Computed values

We ran the study of doping limits (r2SCAN+rVV10, against HSE06's band edges) on CuGa<sub>3</sub>As<sub>2</sub>Te<sub>2</sub> (P-4m2) and found that its n-type doping limit below the conduction-band bottom is 0.41 eV, its p-type doping limit above the valence-band top is -0.41 eV and its higher doping limit is 0.41 eV.

We ran rev-vdW-DF2 on 2H-tantalum ditelluride (P6<sub>3</sub>/mmc) and found that its volume is 27 Å³ per atom. In the lab, TaTe2 (C2/m) shows a volume of 26.32 Å³/atom (diffraction).